{"compound": "Y3CrC3", "space_group": "Cmcm, orthorhombic", "method": "GGA-PBEsol", "bulk modulus K [GPa]": 125}
{"compound": "Nb5Al2C3", "space_group": "R-3m, rhombohedral", "method": "r²SCAN", "bulk modulus K [GPa]": 201}
{"compound": "Li2AcPd3", "space_group": "P6/mmm, hexagonal", "method": "r²SCAN", "bulk modulus K [GPa]": 81}
{"compound": "Mn4FeGa3", "space_group": "P-31m, trigonal", "method": "r²SCAN", "bulk modulus K [GPa]": 101}
{"compound": "ScAlSi", "space_group": "Cmcm, orthorhombic", "method": "r²SCAN", "bulk modulus K [GPa]": 104}
{"compound": "cubic scandium(III) fluoride", "method": "r²SCAN", "bulk modulus K [GPa]": 99, "experimental value": "bulk modulus 60 GPa (powder, high-pressure diffraction in silicone oil)"}
{"compound": "Hf2TiN2", "space_group": "Immm, orthorhombic", "method": "r²SCAN", "bulk modulus K [GPa]": 209}
{"compound": "Mg2Rh5AlB2", "space_group": "P4/mbm, tetragonal", "method": "r²SCAN", "bulk modulus K [GPa]": 197}
{"compound": "Hf2NiGa3", "space_group": "Cm, monoclinic", "method": "r²SCAN", "bulk modulus K [GPa]": 141}
{"compound": "cubic titanium(IV) carbide", "method": "r²SCAN", "bulk modulus K [GPa]": 264, "experimental value": "bulk modulus 240 GPa"}
{"compound": "Ti2NbGa", "space_group": "Cmcm", "method": "r²SCAN", "bulk modulus K [GPa]": 139}
{"compound": "CuZn2AlSe4", "space_group": "I-42m, tetragonal", "method": "r2SCAN+rVV10", "bulk modulus K [GPa]": 71}
{"compound": "Cu2GaBSe4", "space_group": "I-4, tetragonal", "method": "r²SCAN", "bulk modulus K [GPa]": 81}
{"compound": "KBaHg6", "space_group": "P-6m2, hexagonal", "method": "r²SCAN", "bulk modulus K [GPa]": 25}
{"compound": "Sc3TaN4", "space_group": "Cmmm", "method": "r²SCAN", "bulk modulus K [GPa]": 248}
{"compound": "Mg2AsN3", "space_group": "Cmc21, orthorhombic", "method": "r²SCAN", "bulk modulus K [GPa]": 141}